Simulation summary

BaPbZr2O6 [P4/mmm] / DFT-PBE (remark: doubtful) / electron band mass: 0.83 m₀
MgGeO2 [Cmc2_1], [010] axis strained uniaxially by +1.5% / r²SCAN+rVV10 / electron band mass: 0.41 m₀
AlGaSb2 [P-4m2] / DFT-PBEsol / volume per atom: 29.0 A^3/atom
rock-salt PbSe [Fm-3m], +1% biaxial strain in the (111) plane / LAK / strain energy Es: 1.354 meV per atom / mean biaxial stress (tension positive): 0.727 GPa
Zn2SSe [P-4m2], (001) biaxial strain, ε = -0.8% / Stillinger-Weber (force field) / volume per atom: 21.3 A^3/atom
Hf2SnPtS8 [P2/m], -2.4% uniaxial strain along [100] / PBE+D3(BJ) / electron band mass: 0.46 m₀
Co8Ta3Ti [P-4m2] / DFT-PBEsol / density of electronic states g(E) within roughly 0.4 eV on either side of the Fermi level: 1.395 states/eV per atom / spin polarization around the Fermi energy: -11.05 % / largest single-site spin moment (m_max): 0.342 μB
HgCuSTe [P3m1] / DFT (LDA) / volume per atom: 24.2 A^3/atom
PbSbAsO6 [P-31c] / DFT-PBEsol / electron band mass: 0.36 m₀
S [P3_121] / PBE+D3 (remark: without LO-TO splitting) / highest-frequency Γ mode without LO–TO splitting: 462 cm⁻¹ [measured: S (orthorhombic S8, Fddd): highest zone-centre phonon 470 cm⁻¹ (powder, Raman)]
Ni4Lu3YSb4 [P-43m], at 12 GPa / HSEsol / calculated direct band gap: 0.420 eV
Bi2Mo3Zr3 [R32], (0001) biaxial strain, ε = -3% / DFT-PBE / lattice constant a: 7.432 Å / unit cell dimension c: 9.758 Å / crystal density: 10.46 g/cm3 / average nearest-neighbor distance: 2.759 Å / minimum distance from Bi to its nearest neighbors: 2.957 Å / maximum distance from Bi to its first-shell neighbors: 3.051 Å